Calculated properties

| crystal | space group | system | method | remark | net spin moment [μB/atom] | experiment |
|---|---|---|---|---|---|---|
| monoclinic Rb2VF2Cl4 | C2/m | - | PBEsol+SOC | - | 0.11 | - |
| BaRh2F12 | P-1 | sheet, 2 layers | r²SCAN | - | 0.27 | - |
| tetragonal V2MoRu3 | P4/mmm | (101)-oriented surface, 11.1 Å slab | r²SCAN | - | 0.14 | - |
| hexagonal triiron aluminide | P6_3/mmc | (10-11)-oriented surface, 9.0 Å slab | BLYP | - | 1.71 | - |
| cubic Hf2Co6B | Fm-3m | (111)-oriented surface, 17.2 Å slab | PBEsol | - | 0.30 | - |
| Cs2AgFeCl6 | Fm-3m | - | PBEsol | not the ground state | 0.47 | - |
| monoclinic Li5RuO4 | C2/m | - | HSE06 | - | 0.30 | - |
| Er2O2Se | P-3m1 | - | r²SCAN | doubtful: the cell isn't fully relaxed | 1.20 | - |
| trigonal NaNiO6I | P312 | (11-20)-oriented surface, 9.9 Å slab | HSE06 | - | 0.11 | - |
| hexagonal MgNi3 | P6_3/mmc | - | r²SCAN | - | 0.36 | - |
| cubic VMn2Ga | Fm-3m | - | r²SCAN | doubtful | 1.11 | net moment = 0.47 μB/atom (at 5 K, on a polycrystal) |
| EuCl2 | Pnma | (010) surface, 6.6 Å film | vdW-DF2 | - | 2.33 | - |
| tetragonal CoPt2 | I4/mmm | - | HISS | - | 0.92 | - |
| orthorhombic USeTe | Pnma | - | HSE06 | - | 0.67 | saturation moment per atom = 0.54 μB (magnetisation) |
| rhombohedral LiCrCoIO6 | R3 | - | HSE06 | - | 0.30 | - |
| ZrCoC | P-62m | (10-10) surface, 5.1 Å film | HSE06 | doubtful: the cells may be in different spin or electronic states, so their differences needn't come from the stated change | 0.41 | - |
| tetragonal FeCuO | P4/nmm | (110)-oriented surface, 8.0 Å slab | optPBE-vdW | not the ground state | 1.16 | - |
| Ti2RuFe2IrZnGa | I212121 | - | r²SCAN | - | 0.27 | - |
| OsO2Cl2 | I4/mmm | sheet, 1 layer | r2SCAN+D3(BJ) | doubtful | 0.23 | - |
| rhombohedral SrMnF6 | R-3m | (11-20)-oriented surface, 7.1 Å slab | PBEsol | - | 0.38 | - |
| Ti6NiAs2 | - | (10-10)-cut slab, slab thickness of about 12 Å, surface indexed in the ordered cell | PBEsol | - | 0.16 | - |
| trigonal Co2Ni7 | P-31m | (11-20)-oriented surface, 8.5 Å slab | r²SCAN | - | 1.02 | - |
| monoclinic ordered MnCo4Al1.5In1.5 | Pm | - | HSE06 | - | 1.10 | - |
| Pu4BiSb3 | Pm-3m | - | BEEF-vdW | - | 2.53 | - |
| trigonal FeCo6Pd | P3m1 | (11-20)-oriented surface, 5.0 Å slab | r²SCAN | - | 1.84 | - |
| double perovskite La2NiPtO6 | - | (010)-oriented surface, 11.3 Å slab | r2SCAN+rVV10 | - | 0.10 | - |
| Fe5Pt5Pd2 | C2/m | - | PBEsol | - | 1.40 | - |
| Co2Ag2Cu | - | (001)-cut slab, thickness: approx. 11 Å, indexing: ordered cell, substitution: Ru for outermost Ag | r²SCAN | - | 1.06 | - |
| CrTi2Te4 | - | (110) film, about 7 Å thick (on the ordered crystal's own axes), with Se for the outermost Te | PBEsol | - | 0.53 | - |
| monoclinic Co3PtPd2 | C2/m | (100)-oriented surface, 10.9 Å slab | HSE12s | - | 1.34 | - |
| Cs2CrF6 | - | (110) film, about 13 Å thick, with H for the outermost F | r²SCAN | - | 0.22 | - |
| Ti4NbGa3 | I4/mcm | (101) surface, 4.5 Å film | PBEsol | - | 0.00 | - |